Calculated properties

With DFT-PBEsol, we obtain for Fe5Co3 (space group R32) an E_form of 0.06 eV/atom.

Calculations on orthorhombic nickel monogermanide (space group Pnma) (-2% uniaxial strain along [001]) with DFT-r2SCAN yield an a-axis lattice constant of 5.320 angstrom, a b-axis lattice constant of 3.486 angstrom, a c-axis length of 5.690 angstrom, a density of 8.266 g/cc, a mean nearest-neighbor separation of 2.320 angstrom and a shortest bond length from Ni to its first coordination sphere of 2.320 angstrom. In the lab, NiGe (Pnma) shows a = 5.381, b = 3.428, c = 5.811 Å (on the paper's own axes).

With DFT-HSE06, we obtain for Sc4Al3InO12 (space group P-1) a maximum zone-centre vibrational frequency of the computational cell of 732.8 cm-1.

With DFT-r2SCAN, we obtain for Pt4SiGe3 (space group R3m) (on the lattice of Sn4SiGe3) (remark: doubtful: a control may not isolate what it is meant to, or may not be quite as described) a mean nearest-neighbor separation of 2.565 angstrom and an average distance from the Pt site to its 4 nearest neighbors of 2.608 angstrom.

With DFT-PBEsol, we obtain for Al3BP3Sb (space group P3m1) (at 4 GPa) an atomic volume of 19.0 Å³/atom.

Calculations on Ca3SnF2 (space group Cmcm) (+1.6% biaxial strain in the (001) plane) with DFT-PBEsol yield an elastic strain energy of 2.709 meV per atom and an average of the two in-plane principal stresses (tension taken as positive) of 1.189 GPa.

Calculations on foordite (tin niobate) (-3.6% uniaxial strain along [100]) with DFT-r2SCAN yield an atomic volume of 12.8 Å³/atom. Experiment gives unstrained SnNb2O6 (C2/c) a volume of 12.87 Å³/atom (diffraction).

Calculations on aluminium orthovanadate (AlVO4) (space group F-43m) (+1% biaxial strain in the (001) plane) with BLYP+U yield a min. optical phonon freq. at Γ (imag. as negative) of 47.51 cm-1.

With DFT-PBEsol, we obtain for palladium diselenide (PdSe2) (space group Pbca) (-1% uniaxial strain along [100]) an a-axis lattice constant of 6.192 angstrom, a b-axis lattice constant of 6.088 angstrom, a c-axis length of 6.167 angstrom, a density of 7.553 g/cc, a mean nearest-neighbor separation of 2.482 angstrom and a shortest bond length from Pd to its first coordination sphere of 2.551 angstrom. When PdSe2 (Pbca) is measured, a = 5.72, b = 5.8, c = 7.67 Å (diffraction, on the paper's own axes). When unstrained PdSe2 (distorted pyrite-type orthorhombic, Pbca) is measured, the density is 6.77 g/cm³.

Calculations on La2GaSe (space group R-3m) with DFT-r2SCAN (remark: doubtful) yield a mean Fermi speed of 4.339 10⁵ m/s.

With SevenNet-l3i5 (machine-learned potential), we obtain for AgRuGa (space group Pmmm) an atomic volume of 19.2 Å³/atom.

With GW (G0W0@PBE), we obtain for SrGe2Se3 (space group P-3m1) a theoretical Eg^dir of 1.176 eV.

Calculations on Mg2Sc2Rh3 (space group R-3m) with DFT-HSE06 (remark: doubtful: it includes the strain energy of another functional's geometry) yield an E_form of -0.85 eV/atom.

With HISS, we obtain for ScCuAl2 (space group P4/mmm) a theoretical band gap of 0.00 eV.

With DFT-r2SCAN, we obtain for Mg4CuTl (space group I422) an E_form of 0.02 eV/atom.

Calculations on HfPdNi2Ge2 (space group P4mm) (+3% biaxial strain in the (001) plane) with revTPSS yield a theoretical band gap of 0.00 eV.

Calculations on Ca3BAsO3 (space group P63/mmc) with MACE-MPA-0+D3(BJ) (machine-learned potential) yield an atomic volume of 16.2 Å³/atom.

Calculations on vanadium dioxide fluoride (VO2F) (space group Imma) (on the lattice of TaO2F) with HISS yield a theoretical band gap of 1.46 eV.

Calculations on Nb4ZnAlN2 (space group P-6m2) with PET-OMat-S (machine-learned potential) (remark: doubtful: it relaxed to a cell whose proportions differ from the given one's by over 8%; without LO-TO splitting) yield a maximum zone-center phonon frequency (no LO-TO splitting) of 511 cm-1.

With DFT-PBEsol, we obtain for TiNbCoSi2 (space group I-4m2) (at 2.5 GPa) a total magnetic moment per atom of 0.34 Bohr magnetons per atom.

Calculations on gallium monosulfide (GaS) (space group P63/mmc) with PBEsol+D3(BJ) yield a density of states within about 0.2 eV of the Fermi energy of 0.268 states/eV per atom, a mean Fermi speed of 8.717 10⁵ m/s and a relative total energy (R3m phase taken as zero) of 205.0 meV per atom.

With DFT-r2SCAN, we obtain for K2ZnSe2 (space group Immm) a theoretical band gap of 1.06 eV. When K2ZnSe2 (Ibam) is measured, the band gap is 3.4 eV (powder, diffuse reflectance).

Calculations on TaMo2C3 (space group P-6m2) with WC (remark: doubtful: it includes the strain energy of another functional's geometry) yield an E_form of -0.27 eV/atom.

With r2SCAN0, we obtain for Mg2Cd2Te3S (space group Cm) a theoretical band gap of 2.95 eV.

Calculations on Ba2SrPbS4 (space group P2/m) (on the lattice of Ba2SrPbSe4) with SCAN yield a theoretical Eg^dir of 2.677 eV.

With DFT-HSE06, we obtain for HfTi2In (space group P4/mmm) an atomic volume of 19.1 Å³/atom.

With DFT-r2SCAN, we obtain for zircon lutetium vanadate (at 6 GPa) a static dielectric constant κ of 10.8.

Calculations on Sn3InO (space group Pm-3m) (+2% biaxial strain in the (001) plane, other dimensions held) with DFT-PBEsol yield a min. optical phonon freq. at Γ (imag. as negative) of -190.1 cm-1.

With DFT (LDA), we obtain for Sn3P4 (space group P-43m) a min. optical phonon freq. at Γ (imag. as negative) of 79.31 cm-1.

Calculations on Nb3V2Zn (space group Cmmm) with DFT-HSE06 (remark: doubtful: it relaxed to a cell whose proportions differ from the given one's by over 8%) yield a theoretical band gap of 0.00 eV.

With DFT (LDA), we obtain for NbSiAs (space group P4/nmm) (-3% biaxial strain in the (110) plane) an atomic volume of 14.9 Å³/atom. In experiments on unstrained NbSiAs (P4/nmm), the volume is 16.04 Å³/atom (diffraction).

Calculations on Zn6S4SeTe (space group P3m1) with WC (remark: doubtful: it includes the strain energy of another functional's geometry) yield an E_form of -0.71 eV/atom.